Compound & Space group & System & experimental value & Method & Remark & Result \\
\hline
Ag3Te & I4/mmm & (100) surface, 4.3 Å film & - & DFT-HSE06 & doubtful: it includes the strain energy of another functional's geometry & surface energy 0.46 J/m² \\
TaIrGe & F-43m & Pt substituting for Ir, 1 in 8 & undoped TaIrGe (cubic half-Heusler (LiAlSi-type), F-43m): band gap 1.64 eV (ceramic, 300 K, UV-vis diffuse reflectance) & optB88-vdW & - & calculated widest gap near the Fermi level 0.942 eV; calculated gap between filled and empty levels 0.000 eV \\
ordered ScTe0.5Se0.5 & R-3m, no. 166 & V_Te^0 center, 28-site supercell & - & DFT-r2SCAN & - & density of states within about 0.4 eV of the Fermi level 0.630 states/eV per atom \\
Cu3SbSe4 & P-43m, no. 215 & I_Se center, 1 of 16 replaced & - & r²SCAN+SOC & - & density of states within about 0.4 eV of the Fermi level 0.413 states/eV per atom \\
Y2NiZn & Fm-3m, no. 225 & - & - & DFT (LDA) & - & bulk modulus 87 GPa \\
ordered Y2AgIn0.5Ga0.5 & R-3m, no. 166 & (11-20)-oriented surface, 10.2 Å slab & - & r²SCAN+D3(BJ)-ATM & - & work function 3.62 eV \\
AuCu2Sn4 & - & (0001) slab, approximately 9 Å thick, indexed in the ordered unit cell, with Pb on the outermost Sn sites & - & DFT-r2SCAN & doubtful & work function 3.99 eV \\
Y2Sb & P4/nmm & - & - & HISS+SOC & - & density of states within about 0.2 eV of the Fermi level 0.643 states/eV per atom \\
La2Cu2O5 & Pbam, no. 55 & (100)-oriented surface, 5.4 Å slab & - & r²SCAN+SOC & - & surface energy 1.61 J/m² \\
Y4PdAg2Ga & R-3m, no. 166 & (10-10)-oriented surface, 4.3 Å slab & - & DFT-PBEsol & - & work function 3.17 eV \\
NbPtGe & P-6m2, no. 187 & (11-20)-oriented surface, 6.5 Å slab & - & MS-PBEl & - & work function 4.42 eV \\
TaFe2Al & P4/mmm, no. 123 & V_Al^0 center, 32-atom cell, chemical potentials of the pure elements & - & DFT-PBEsol & - & defect formation energy 4.56 eV \\
Cu11Al & P-62m & Pd substituting for Cu (site 4 of 4), 1 in 33 & - & DFT (LDA) & doubtful: it includes the strain energy of another functional's geometry & substitution energy -0.20 eV \\
Ir4Ni5 & I4/mmm, no. 139 & (110)-oriented surface, 22.0 Å slab & - & DFT-HSE06 & - & density of states within about 0.2 eV of the Fermi level 0.920 states/eV per atom \\
BaPdTe & - & (110) slab, approximately 11 Å thick, indexed in the ordered unit cell, with Sr on the outermost Ba sites & - & DFT-PBEsol & - & ionization potential 3.74 eV \\
Sc2MnGe2 & P4/mbm, no. 127 & Mo_Mn center, 1 of 6 replaced & - & PET-OMat-S (machine-learned potential) & not the ground state & substitution energy 0.29 eV \\
In2Ga3AlSb6 & Pm, no. 6 & Al_Ga^0 center (site 3 of 3), 24-atom cell, chemical potentials of the pure elements & - & DFT-PBEsol & - & defect formation energy -0.01 eV \\
Hf5Al11 & P4mm, no. 99 & - & - & vdW-DF3-opt1 & - & density of states within about 0.4 eV of the Fermi level 0.382 states/eV per atom \\
La2ScRh4Ge3 & C222, no. 21 & Zn_Ge center (5-fold site), 1 of 9 replaced & - & DFT-HSE06 & doubtful: this method may have relaxed the cell to another structure than the given one & density of states within about 0.4 eV of the Fermi level 0.380 states/eV per atom \\
TiHg2Cd & P4/mmm, no. 123 & Hg_Ti^0 center, 32-atom cell, chemical potentials of the pure elements & - & DFT-r2SCAN & - & defect formation energy 0.80 eV \\
Hf2IrNi3Si4 & P-4m2, no. 115 & vanadium incorporated on the Hf sublattice, 1 of 8 replaced & - & HSEsol & - & density of states within about 0.4 eV of the Fermi level 0.235 states/eV per atom; spin polarisation near the Fermi level 5.20 %; net spin moment of the cell 1.795 μB; largest spin moment on one atom 2.272 μB \\
Y3Au2Zn & - & (110) slab, ≈13 Å thick, Au → Ag substitution at the outermost Au sites & - & DFT-PBEsol & - & work function 3.43 eV \\
Fe3GaAl & R-3m, no. 166 & - & - & SOGGA & doubtful: it includes the strain energy of another functional's geometry & energy of formation -0.16 eV per atom \\
Ir2O2F3 & - & (001) slab, approximately 11 Å thick, indexed in the ordered unit cell, with Cl on the outermost F sites & - & DFT-HSE06 & doubtful & electron affinity 6.32 eV \\
Cd3Zn2Se4Te & Imm2 & neutral Se vacancy (next to 3 Cd and 1 Zn), 30-atom cell & - & r²SCANh & - & calculated widest gap near the Fermi level 1.820 eV; calculated gap between filled and empty levels 1.820 eV \\
Ba3RuO5 & Immm, no. 71 & - & - & DFT-PBEsol & - & net moment 0.09 μB per atom \\
In4BSb5 & Cm, no. 8 & Cd_In center (site 1 of 2), 1 of 12 replaced & - & DFT-HSE06 & - & substitution energy 0.55 eV \\
Pb3Sn3S2Se4 & P-3m1, no. 164 & (10-10)-oriented surface, 7.3 Å slab & - & PET-OMAD-S (machine-learned potential) & - & surface energy 0.37 J/m² \\
monoclinic Y2O3 & C2/m & - & a = 13.892, b = 3.494, c = 8.614 Å (synchrotron powder XRD, on the paper's own axes) & DFT-HSE06 & - & lattice constant a 13.94 Å; lattice constant b 3.480 Å; lattice constant c 8.593 Å \\
InAl2NP2 & Imm2, no. 44 & (100)-oriented surface, 7.5 Å slab & - & DFT-HSE06 & - & surface energy 0.95 J/m² \\
TiV2Nb2Cr2 & C2/m & - & - & MACE-MPA-0 (machine-learned potential) & - & volume 14.7 Å³ per atom \\
ordered Ba0.5Sr0.25Ca0.25 & F-43m, no. 216 & Sc_Ca center, 1 of 8 replaced & - & r²SCAN+SOC & - & substitution energy 1.14 eV \\